We ran DFT-HSE06 on Ba9Ge4O [No. 87] (uniaxially strained by +1% along [001]) and found that its calculated Eg^dir is 0.514 eV, its elastic strain energy is 0.448 meV per atom and its applied uniaxial stress (σ > 0 for tension) is 0.420 GPa.
When the lanthanum platinum oxide La4PtO8 [No. 65] is calculated with GW (G0W0@r2SCAN), the calculated Eg^dir is 3.368 eV.
We ran evGW0@PBEsol on the magnesium vanadium oxide MgV2O6 [No. 162] and found that its calculated Eg^dir is 3.485 eV.
We ran DFT-HSE06 on the cesium lutetium zinc fluoride CsLuZnF6 [No. 149] and found that its calculated Eg^dir is 7.646 eV.
We ran DFT (LDA) on Cl3LiNa2O3W [No. 146] and found that its calculated Eg^dir is 3.223 eV.
We ran DFT-HSE06 on RbNa2ReO4 [I-4] and found that its calculated Eg^dir is 3.175 eV.
When CS2 [No. 136] is calculated with HSE06+D3, the calculated Eg^dir is 4.073 eV.
When MgAg2SnSe4 [I-4] is calculated with r2SCAN+SOC, the calculated Eg^dir is 0.722 eV.
We ran DD-r2SCANH on Be4CdSSe4 [No. 160] and found that its calculated Eg^dir is 2.767 eV.
When Li3VO4 [P2/c] (-3% uniaxial strain along [010], other dimensions held) is calculated with mBEEF, the calculated Eg^dir is 2.769 eV. In experiments on unstrained Li3VO4 (Pmn21), the optical gap is 3.87 eV (single crystal, UV-visible transmission edge).
When C7H3F2As [No. 11] is calculated with GW (G0W0@r2SCAN), the calculated Eg^dir is 4.492 eV.
When CS14 [R-3m] (at 6 GPa) is calculated with r2SCAN+D3(BJ), the calculated Eg^dir is 2.412 eV.
We ran r2SCANh on C16H12Te2 [No. 4] and found that its calculated Eg^dir is 2.771 eV.
We ran DFT-HSE06 on Cd2S2TeZn [No. 156] (uniaxially strained by +1.5% along [1-100]) and found that its calculated Eg^dir is 0.508 eV.
When CaAgTeF [P4/nmm] (-0.5% uniaxial strain along [001]) is calculated with TASK, the calculated Eg^dir is 2.652 eV.
We ran TM on In5AlP5As [P3m1] (on the lattice of In5AlP5Sb) and found that its calculated Eg^dir is 0.478 eV.